Calculated properties

According to PET-OMAD-S+D3(BJ) (machine-learned potential), ZrSSe (P3m1, #156) has an enthalpy of formation of -1.51 eV per atom. According to PBEsol, a neutral vacant Hf site in ordered Zr₀.₅Hf₀.₅O₂ (P4̄m2, #115) (24-atom supercell) has a mean outward relaxation of the nearest neighbours around the defect of 0.065 Å and a maximum displacement of a host atom from its unrelaxed position of 0.276 Å. At the LDA level, GaAlO₃ (R3̄, #148) shows a calculated band gap Eg of 3.94 eV. In the lab, GaAlO3 (alloy, R-3c) shows a band gap of 6.45 eV (film, XPS energy-loss onset). At the GFN1-xTB (tight binding) level, Ge (germanium) shows an isotropic shear modulus μ (Hill approximation) of 29.68 GPa, an E_VRH of 78.04 GPa, a single-crystal elastic constant C11 of 102.0 GPa, a single-crystal elastic constant C12 of 54.13 GPa, a single-crystal elastic constant C44 of 34.26 GPa and a Poisson's ratio (Hill) of 0.315. Experimentally, Ge (Fd-3m) has a shear modulus of 53.82 GPa (cubic, 298 K), a Young's modulus of 133 GPa (polycrystal, 298 K), a C11 of 128.35 GPa (single crystal, 298 K), a C12 of 47.7 GPa (diamond, single crystal), a C44 of 66.7 GPa (diamond, 298 K) and a Poisson's ratio of 0.207 (isotropic average of measured elastic constants). At the MACE-MPA-0 (machine-learned potential) level, the (101̄0) face of AlN (aluminium nitride) (slab thickness = 8.1 Å) shows a specific surface energy of 2.00 J m-2. At the r2SCAN level, PdNiCo₆Si₈ (R3, #146) shows a mean density of states in a window of roughly ±0.4 eV centred on EF of 0.342 states/eV per atom and a formation energy referenced to the R3 phases of Co₃NiSi₄ and Co₃PdSi₄ of 1.582 meV per atom. According to LDA, a neutral vacant H site (site 1 of 2) in NaH₆TeO₆F (R3, #146) (30-atom supercell) has a net magnetic moment of the simulation cell (spin only) of 1 μ_B and a largest single-site spin moment (m_max) of 0.552 μ_B. At the PBE level, the (010) surface of ZrTiSi2 (Pmc21) (10.4 Å film) shows a mean nearest-neighbor separation of 2.525 Å, a film thickness t from the outermost nuclear positions of 9.324 Å and a shortest interatomic distance d_min of 2.387 Å. According to r2SCAN, Al₂GaSb₃ (P3m1, #156) has an atomic volume of 29.3 Å³ per atom. At the PBEsol level, NiFe₄ (I4/m, #87) shows an enthalpy of formation of 0.04 eV per atom. According to HSE06+D3(BJ), delafossite copper indium oxide (R3̄m, #166) has a calculated widest DOS gap near the Fermi level EF of 1.732 eV and a calculated gap between the highest occupied and lowest unoccupied levels of 1.732 eV. According to PBE, a neutral Li interstitial defect in In₂SrP₂ (P6₃/mmc, #194) (30-atom supercell) has a maximum displacement of a host atom from its unrelaxed position of 0.113 Å. According to PBEsol, the (101) face of Bi₂O₂Se (bismuth oxyselenide) (I4/mmm, #139) (slab thickness = 7.4 Å) has a CBM depth below vacuum of 3.07 eV. At the r2SCAN level, Nb-site Hf in Al₂Ru₄NbTi (R3̄m, #166) (site fraction 1/4) shows a cell length a of 4.323 Å, a lattice parameter c of 21.18 Å, a mean distance between the dopant and its 8 nearest neighbours of 2.682 Å and a relative change in volume per atom of 0.500 %. According to LDA, a (110)-oriented AlRu₂Ta surface (P4/mmm, #123) (slab thickness = 6.5 Å) has a calculated band gap Eg of 0.00 eV. According to HSE06, a sheet of TiS3 has a calculated band gap Eg of 1.12 eV.